{"formula": "SnGeO4", "sg": "P2_1/c, #14", "xc": "r2SCAN meta-GGA", "calculated smallest direct gap [eV]": 1.849}
{"formula": "BaFeSeO6", "sg": "C2, #5", "case": "parallel spins", "xc": "HSE06 hybrid DFT", "remark": "doubtful", "calculated energy band gap [eV]": 3.2}
{"formula": "LaGa2", "sg": "P6/mmm, #191", "case": "under uniaxial strain of +1% in the [1-100] direction", "xc": "r2SCAN meta-GGA", "atomic volume [Å³ per atom]": 24, "experiment": "unstrained LaGa2 (P6/mmm): volume = 23.72 Å³/atom (293 K, diffraction)"}
{"formula": "Co2Rh2NiAg", "sg": "Amm2, #38", "case": "with the lattice vectors of Co2Cu2NiAg", "xc": "DFT (PBEsol)", "net magnetic moment μ [μB/atom]": 0.9}
{"formula": "fluorite AmO2", "xc": "r2SCAN meta-GGA", "atomic volume [Å³ per atom]": 13, "experiment": "volume = 12.95 Å³/atom (diffraction)"}
{"formula": "FePb", "sg": "P6/mmm, #191", "case": "moments aligned ↑↑↓", "xc": "PBEsol+SOC", "net magnetic moment μ [μB/atom]": 0.3}
{"formula": "MgMnSe2", "sg": "P-4m2, #115", "case": "pressurized to 6 GPa", "xc": "DFT-LDA", "atomic volume [Å³ per atom]": 23}
{"formula": "Hf3TiRh4As4", "sg": "Pm, #6", "xc": "PET-OMat-S (machine-learned potential)", "bulk elastic modulus [GPa]": 179}
{"formula": "MgNbRuAl", "sg": "F-43m, #216", "xc": "DFT (PBEsol)", "remark": "doubtful", "hole effective mass (harmonic mean over directions) [m_e]": 0.352}
{"formula": "Ti4CrAlN2", "sg": "P-6m2, #187", "xc": "r2SCAN meta-GGA", "D(E) averaged from about 0.2 eV below to about 0.2 eV above EF [states/eV per atom]": 0.550, "electron spin polarization in an energy window around EF [%]": 16.83, "max. atomic spin moment ms [μ_B]": 3.142}
{"formula": "Zr2Nb2Ge3", "sg": "C2/m", "xc": "r2SCAN+rVV10", "E_f [eV atom⁻¹]": -0.5}
{"formula": "Sc6ZnS2", "sg": "P-62m, #189", "case": "P-62m ordering, 67% unlike pairs", "xc": "PET-OMat-S (machine-learned potential)", "total energy with respect to the P-62m configuration with 0% unlike-atom pairs [meV atom⁻¹]": -18.13}
{"formula": "Ag2CdSiSe2Te2", "sg": "C2, #5", "xc": "MACE-MPA-0 (machine-learned potential)", "atomic volume [Å³ per atom]": 30}
{"formula": "WAg", "sg": "Pm-3m", "case": "at 6 GPa", "xc": "MACE-MPA-0 (machine-learned potential)", "atomic volume [Å³ per atom]": 16}
{"formula": "Ti3Ni4Ge2Si2", "sg": "Immm, #71", "case": "ε_biax = +1% in the (001) plane", "xc": "SevenNet-0 (machine-learned potential)", "atomic volume [Å³ per atom]": 13}
{"formula": "Mg2Cd2ZnS5", "sg": "Imm2", "xc": "DFT (PBEsol)", "vL (polycrystal) [km s⁻¹]": 4.955, "shear sound speed (polycrystalline) [km s⁻¹]": 2.331, "Debye temperature derived from elastic moduli [K]": 275.9}